## Pt7Ni4 (space group P-1)
DFT-r2SCAN results
remark: doubtful
bulk modulus: 228 GPa

## CdHg$_{5}$Se$_{6}$ (space group #157)
DFT-r2SCAN results
bulk modulus: 50 GPa

## Ga$_{2}$Al$_{2}$P$_{3}$As (space group #35)
DFT-PBEsol results
bulk modulus: 82 GPa

## Pt$_{3}$Ti$_{2}$NiAl$_{9}$ (space group #146)
SevenNet-l3i5 (machine-learned potential) results
bulk modulus: 104 GPa

## ReO3-type WO$_{3}$
DFT-r2SCAN results
bulk modulus: 255 GPa
measured: WO3 (P21/c): bulk modulus = 27 GPa

## zinc-blende ScN (space group #216)
optB86b-vdW results
bulk modulus: 146 GPa
measured: ScN (Fm-3m): bulk modulus = 221 GPa (powder, synchrotron XRD in a diamond anvil cell to 53.9 GPa)

## Nb5VCoRh (space group Pmm2)
DFT-PBEsol results
bulk modulus: 214 GPa

## Hf$_{2}$Pt$_{2}$AlSb (space group #122)
DFT-PBEsol results
bulk modulus: 152 GPa

## CdHg$_{5}$Te$_{6}$ (space group #157)
DFT-r2SCAN results
bulk modulus: 40 GPa

## Fe$_{3}$AlInSi$_{3}$ (space group #2)
SevenNet-0 (machine-learned potential) results
bulk modulus: 158 GPa

## BaMgZnGa$_{2}$ (space group #119)
MACE-MPA-0 (machine-learned potential) results
bulk modulus: 36 GPa

## BaCaSb (space group #129)
DFT-PBEsol results
bulk modulus: 30 GPa

## Zr$_{4}$GaCo (space group #97)
MACE-MPA-0 (machine-learned potential) results
bulk modulus: 103 GPa

## RaCuB$_{2}$O$_{5}$ (space group #5)
DFT-PBEsol results
bulk modulus: 58 GPa

## BeCdSi2P4 (space group I-4)
PET-OMat-S+D3(BJ) (machine-learned potential) results
bulk modulus: 89 GPa

## HgZn$_{4}$S$_{3}$Te$_{2}$ (space group #160)
DFT-PBEsol results
bulk modulus: 60 GPa

## Sr$_{4}$IrPd (space group #15)
DFT-PBEsol results
bulk modulus: 30 GPa

## SrPt2In3 (space group Cmcm)
DFT-PBEsol results
bulk modulus: 80 GPa

## LaAlTa2O8 (space group Cm)
DFT-PBEsol results
bulk modulus: 107 GPa

## Mg$_{2}$Pd$_{5}$Ag$_{4}$Au (space group #8)
EAM (force field) results
bulk modulus: 108 GPa

## TaRhCoZn (space group #119)
DFT-PBEsol results
bulk modulus: 235 GPa

## In$_{3}$Al$_{2}$N$_{2}$P$_{3}$ (space group #160)
PET-OMat-S (machine-learned potential) results
bulk modulus: 83 GPa

## MgAgInSe$_{3}$ (space group #8)
PET-OMat-S+D3(BJ) (machine-learned potential) results
bulk modulus: 50 GPa

## Ca$_{2}$Pt$_{2}$Ge (space group #43)
MACE-MPA-0 (machine-learned potential) results
bulk modulus: 65 GPa

## Co2PdPtNi5 (space group Cm)
SevenNet-0 (machine-learned potential) results
bulk modulus: 238 GPa

## Ir2Rh3NiPt (space group P-1)
PET-OMat-S (machine-learned potential) results
bulk modulus: 261 GPa

## VCrRuGa (space group #216)
DFT-PBEsol results
remark: doubtful
bulk modulus: 216 GPa

## BeAg2GeS4 (space group I-4)
PET-OMat-S (machine-learned potential) results
bulk modulus: 65 GPa

## Ta2Mo3CrN6 (space group C2/m)
PET-OMat-S (machine-learned potential) results
bulk modulus: 326 GPa

## RaAg$_{2}$SnSe$_{4}$ (space group #23)
DFT-PBEsol results
bulk modulus: 32 GPa

## La$_{2}$AlGa (space group #63)
PET-OMAD-S (machine-learned potential) results
bulk modulus: 58 GPa

## FeNi2 (space group I41/amd)
MACE-MPA-0 (machine-learned potential) results
bulk modulus: 194 GPa